Simulation summary

| Crystal | Space group | Case | Functional | Remark | Result | experiment |
|---|---|---|---|---|---|---|
| PbFe2SnO6 | R3 | -0.8% uniaxial strain along [0001] | GGA-PBEsol | - | volume per atom 11.8 Å³ per atom | - |
| HfPbO$_3$ | Pm-3m | at the lattice parameters of PbTiO$_3$ | GGA-PBEsol | - | reciprocal of the direction-averaged inverse hole effective mass 0.381 m_0; arithmetic mean of the Voigt and Reuss shear moduli 127.0 GPa; E$_{VRH}$ 336.6 GPa; C11 637.6 GPa; C12 163.4 GPa | - |
| Al$_2$CuCo | P4/mmm | - | SevenNet-0 (machine-learned potential) | doubtful: it relaxed to a cell whose proportions differ from the given one's by over 8%; without LO-TO splitting | maximum zone-center phonon frequency (no LO-TO splitting) 294 cm⁻¹ | - |
| ordered HgSe$_{0.5}$Te$_{0.5}$ | P3m1 | - | PBEsol0 | - | calculated E$_g$ 0.00 eV | - |
| NiCu3 | Pmmm | -3.6% biaxial strain in the (001) plane | MACE-MPA-0 (machine-learned potential) | - | volume per atom 11.3 Å³ per atom | - |
| Ti$_2$VMoSe$_8$ | P2/m | - | rev-vdW-DF2 | - | electronic DOS in a window of about ±0.4 eV centered on the Fermi energy 0.594 states/eV per atom; spin polarization ratio near the Fermi energy 10.62 %; largest on-site spin moment 0.601 μ_B | - |
| rock-salt YN | Fm-3m | - | GGA-PBEsol | - | ρ$_{calc}$ 5.969 g/cm^3; average nearest-neighbor distance 2.428 Å; lattice parameter along the a axis 4.856 Å; mean distance between the yttrium site and the 6 closest atoms 2.428 Å | density 5.89 g/cm³ (X-ray density), a = 4.877 Å (NaCl type, 296 K) |
| ordered Cd$_{0.5}$Zn$_{0.5}$O | R3m | +1% (11-20) biaxial strain | GGA-PBE | - | energy relative to the unstrained structure 1.357 meV per atom; average in-plane stress (tensile positive) 1.612 GPa | - |
| Sn$_2$ZnGeO$_4$ | Cm | - | rev-vdW-DF2 | - | ρ$_{calc}$ 5.999 g/cm^3; average nearest-neighbor distance 2.020 Å; lattice parameter along the a axis 4.989 Å; b-axis lattice constant 4.518 Å; unit-cell edge length c 10.98 Å; lattice parameter β (conventional cell) 100.5 degrees | - |
| ordered ZrNiGe$_{0.5}$Si$_{1.5}$ | Pm | - | RPBE | - | calculated E$_g$ 0.00 eV | - |
| CdHf$_2$ | I4/mmm | - | rVV10 | - | volume per atom 22.1 Å³ per atom | - |
| ordered PbSe$_{0.25}$S$_{0.75}$ | Pm-3m | +1.2% (001) biaxial strain | PET-OMat-S (machine-learned potential) | - | energy relative to the unstrained structure 3.083 meV per atom; average in-plane stress (tensile positive) 1.456 GPa | - |
| InGa3Sb4 | R3m | at 2 GPa | HSE | - | calculated smallest direct gap 0.368 eV | Ga0.75In0.25Sb (alloy, F-43m) at ambient pressure: band gap 0.5 eV (polycrystal, 300 K, electrical and optical) |
| CdSn$_2$CaO$_4$ | Pm | - | MACE-MPA-0 (machine-learned potential) | - | formation energy from the elements -1.69 eV per atom | - |
| Co$_4$Fe$_3$ | R-3m | - | MEAM (force field) | - | lowest optical-branch frequency at the BZ center (negative for an imaginary mode) 76.37 cm⁻¹ | - |
| VAlGe$_2$ | R3m | at 5 GPa | GGA-PBEsol | doubtful | electronic DOS in a window of about ±0.2 eV centered on the Fermi energy 0.648 states/eV per atom | - |
| ordered Ge$_{0.125}$Si$_{0.875}$ | P-43m | [111] axis strained uniaxially by -2% | Tersoff (force field) | - | energy relative to the unstrained structure 4.290 meV per atom; uniaxial stress (tension positive) -3.371 GPa | - |
| Zn$_4$MgCaAs$_4$ | P2/m | -3.6% (001) biaxial strain | PBEsol+D3(BJ) | - | volume per atom 18.1 Å³ per atom | - |
| YLuO$_3$ | P3m1 | +2% (0001) biaxial strain, out-of-plane dimension fixed | SCAN | - | calculated E$_g$ 4.62 eV | - |
| cubic HgCsCl$_3$ | Pm-3m | - | DFT-LDA | - | volume per atom 28.0 Å³ per atom | volume 32.20 Å³/atom (diffraction) |
| CuScSrS$_3$ | Cmcm | - | BLYP | - | formation energy from the elements -1.73 eV per atom | - |
| ordered GaTe$_{0.25}$Se$_{0.5}$S$_{0.25}$ | P3m1 | -4.5% (0001) biaxial strain | PBE+D3(BJ) | without LO-TO splitting | maximum zone-center phonon frequency (no LO-TO splitting) 348 cm⁻¹ | - |
| AlMo$_4$Se$_8$ | F-43m | F-43m before relaxation | GGA-PBE | doubtful | electronic DOS in a window of about ±0.4 eV centered on the Fermi energy 0.376 states/eV per atom; spin polarization ratio near the Fermi energy -26.38 % | - |
| Ga$_2$InN$_3$ | Cm | - | PW91 | doubtful | reciprocal of the direction-averaged inverse hole effective mass 0.190 m_0 | - |